rhombohedral Co2Ge2STe3 (space group R3m), fixed Sn2Ge2STe3 cell / DFT (PBEsol) / calculated band gap 0.0 eV
monoclinic ScInS3 (space group P2_1/m) / r2SCAN meta-GGA / density 3.647 g/cm³ / mean distance to the nearest neighbour 2.507 Å / lattice constant a 6.471 Å / lattice constant b 3.852 Å / lattice constant c 9.444 Å / β of the conventional cell 98.07 °
cubic Tl4SbBi3 (space group P-43m) / HSE06 hybrid DFT / density of states within about 0.2 eV of the Fermi level 0.121 states/eV per atom / shear modulus (Hill average) 13.56 GPa / Young's modulus (Hill average) 35.63 GPa / elastic constant C11 43.28 GPa / elastic constant C12 26.24 GPa / elastic constant C44 18.52 GPa
trigonal SiBiSe3 (space group P-31m) / r²SCAN+rVV10 (remark: doubtful: it includes the strain energy of another functional's geometry) / energy of formation -0.5 eV per atom
orthorhombic Zn3Se2Te (space group Imm2) / HSE06 hybrid DFT / lowest optical phonon at the zone centre (negative if imaginary) 61.41 cm⁻¹
monoclinic Mg2CdSc6In3 (space group C2/m) / DFT (PBEsol) / density of states within about 0.4 eV of the Fermi level 0.891 states/eV per atom
CrSi2-type TaGe2, under an applied pressure of 10 GPa / r²SCAN+SOC / volume 15 Å³ per atom [expt.: TaGe2 (P6222) at ambient pressure: volume = 15.79 Å³/atom (diffraction)]
orthorhombic Ga2TaBiO8 (space group Cmmm) / r2SCAN meta-GGA (remark: doubtful) / static permittivity 24